Calculated properties

YLuO3 (space group R3c)
functional: PBE
atomic volume: 14.1 Å³/atom

VP2O7 (space group P2_1)
functional: MACE-MPA-0+D3(BJ) (machine-learned potential)
atomic volume: 12.9 Å³/atom
observed: volume = 12.38 Å³/atom (diffraction)

Cs2SnClI5 (space group I4mm)
functional: PBE
atomic volume: 47.2 Å³/atom

Si2GeS6 (space group C2)
functional: PBEsol
atomic volume: 21.5 Å³/atom

Sr2AuC (space group Cmcm)
functional: PBE
atomic volume: 25.8 Å³/atom

ordered In0.5Ga0.5Se (space group R3m)
functional: PBE+D3(BJ)
atomic volume: 26.8 Å³/atom

Ni8Mg3MnSn4 (space group Pm-3m)
functional: PBE
atomic volume: 14.5 Å³/atom

TiPtNiAl3 (space group Amm2)
functional: PET-OMat-S (machine-learned potential)
atomic volume: 14.3 Å³/atom

Lu3ScOs8 (space group P3m1)
functional: PET-OMat-S (machine-learned potential)
atomic volume: 17.4 Å³/atom

rhombohedral BiAlO3 (space group R3c)
functional: r2SCAN
atomic volume: 11.1 Å³/atom

niobium tetrabromide (NbBr4) (space group C2/m)
functional: PET-MAD-S 1.6+D3(BJ) (machine-learned potential)
atomic volume: 28.9 Å³/atom
observed: volume = 28.93 Å³/atom (298 K, diffraction)

xenotime YPO4 (space group I41/amd)
functional: LDA
atomic volume: 11.5 Å³/atom
observed: volume = 11.94 Å³/atom (diffraction)